{"compound": "AgCrSe2", "space_group": "R3m", "method": "HSE06", "theoretical smallest direct gap [eV]": 1.69, "theoretical Eg^SOC [eV]": 0.78, "lab value": "band gap 0.5 eV (ordered layered phase, single crystal, optical conductivity from reflectivity); AgCrSe2 (R3m): smallest direct gap 0.84 eV (film, 100 nm, optical absorption edge)"}
{"compound": "AgCdBeAlS4", "space_group": "Pc", "method": "HSE06", "theoretical smallest direct gap [eV]": 3.37}
{"compound": "La3BiO6", "space_group": "Ia-3, #206", "method": "HSE06", "theoretical smallest direct gap [eV]": 3.65, "theoretical Eg^SOC [eV]": 3.21}
{"compound": "chalcopyrite CaGeN2", "method": "HSE06", "theoretical smallest direct gap [eV]": 4.09, "theoretical Eg^SOC [eV]": 4.09, "mass density [g/cc]": 4.44, "energy relative to the most stable decomposition products [meV per atom]": 9}
{"compound": "BeSi3O7", "space_group": "Aem2", "method": "HSE06", "theoretical smallest direct gap [eV]": 7.73, "mass density [g/cc]": 2.52, "energy relative to the most stable decomposition products [meV per atom]": 33}
{"compound": "Cs2InAlF6", "space_group": "Fm-3m, #225", "method": "HSE06", "theoretical smallest direct gap [eV]": 5.74, "theoretical Eg^SOC [eV]": 5.38}
{"compound": "Ba2SrTeO6", "space_group": "R-3", "method": "HSE06", "theoretical smallest direct gap [eV]": 5.55}
{"compound": "Tb3ScS6", "space_group": "Ia-3, #206", "method": "HSE06", "remark": "4f levels left out", "theoretical smallest direct gap [eV]": 2.95, "theoretical Eg^SOC [eV]": 2.91}
{"compound": "dilithium tungstate-II", "method": "HSE06", "theoretical smallest direct gap [eV]": 5.69, "theoretical Eg^SOC [eV]": 5.52, "lab value": "Li2WO4 (R-3): optical gap 4.1 eV (direct-transition Tauc fit, Kubelka-Munk Tauc plot)"}
{"compound": "T12-germanium", "method": "HSE06", "theoretical smallest direct gap [eV]": 1.33}
{"compound": "KBa2Nb2MoO9", "space_group": "P-3m1, #164", "method": "r2SCANh", "theoretical smallest direct gap [eV]": 1.43, "theoretical Eg^SOC [eV]": 1.09, "mass density [g/cc]": 6.13, "energy relative to the most stable decomposition products [meV per atom]": -21}
{"compound": "Bi2ZnO4", "space_group": "Pnma", "method": "HSE06", "theoretical smallest direct gap [eV]": 3.22}